First-principles data

Calculations on ordered In0.5Ga1.5O3 in R3 (uniaxially strained by -0.75% along [0001]) with GFN1-xTB (tight binding) yield a strain-induced change in total energy of 0.294 meV/atom and a σ (uniaxial, tension positive) of -1.120 GPa.
Calculations on Sr3PCl3 in Pm-3m with GGA-PBEsol yield an enthalpy of formation of -2.09 eV/atom.
Calculations on SrTl in Pm-3m with PET-MAD-S 1.6 (machine-learned potential) yield an average volume per atom of 33.4 Å3/atom. Experiment gives it a volume of 32.92 Å³/atom (diffraction).
Calculations on SnWO5 in Cc (at 4 GPa) with MS2 yield an average volume per atom of 11.6 Å3/atom.